BEEF-vdW predicts that In2Ru2LaB [#123] has a volume of 19.2 Å³/atom. r2SCAN gives Zn3MgSe2Te2 [#156] ((0001) plane strained biaxially by -2.4%) a volume of 25.8 Å³/atom. LDA predicts that AlAuMg4 [#97] has a volume of 19.5 Å³/atom. PBEsol gives PbCd3Se3Te [Pmm2] (+3% biaxial strain in the (010) plane) a volume of 32.9 Å³/atom. BEEF-vdW gives TiSiC2 [P-4m2] (at 6 GPa) a volume of 11.5 Å³/atom. LDA predicts that GaAl3SbAs3 [P3m1] has a volume of 23.9 Å³/atom. MACE-MPA-0 (machine-learned potential) predicts that 3R-copper(I) gallium oxide (+1.6% [0001] uniaxial strain) has a volume of 11.6 Å³/atom. Measurements on unstrained CuGaO2 (R-3m) find a volume of 11.32 Å³/atom (diffraction). PBEsol predicts that Ba5PbSr2Ta4O18 [P-6] has a volume of 16.2 Å³/atom. PET-OMat-S (machine-learned potential) gives Na2SO4 [I-42m] a volume of 16.5 Å³/atom. When Na2SO4 (Cmcm) is measured, the volume is 12.57 Å³/atom (diffraction). vdW-DF2 gives Al3GaAs2Sb2 [#8] a volume of 28.6 Å³/atom. AM05 gives Pd2La2GeAs [#187] a volume of 22.1 Å³/atom. PBEsol predicts that MgZnTl2F6 [Fm-3m] has a volume of 13.7 Å³/atom.